hexagonal close-packed Y / revPBE / volume: 33.7 Å^3/atom [expt.: volume = 33.79 Å³/atom (diffraction)]
ZnSe / AM05+U / volume: 21.7 Å^3/atom [expt.: volume = 22.55 Å³/atom (diffraction)]
ordered Mg0.5Hg0.5S [P-4m2, #115] / PET-MAD-S 1.6 (machine-learned potential) / volume: 24.3 Å^3/atom
IrCu [P4/mmm] / r²SCAN / volume: 13.0 Å^3/atom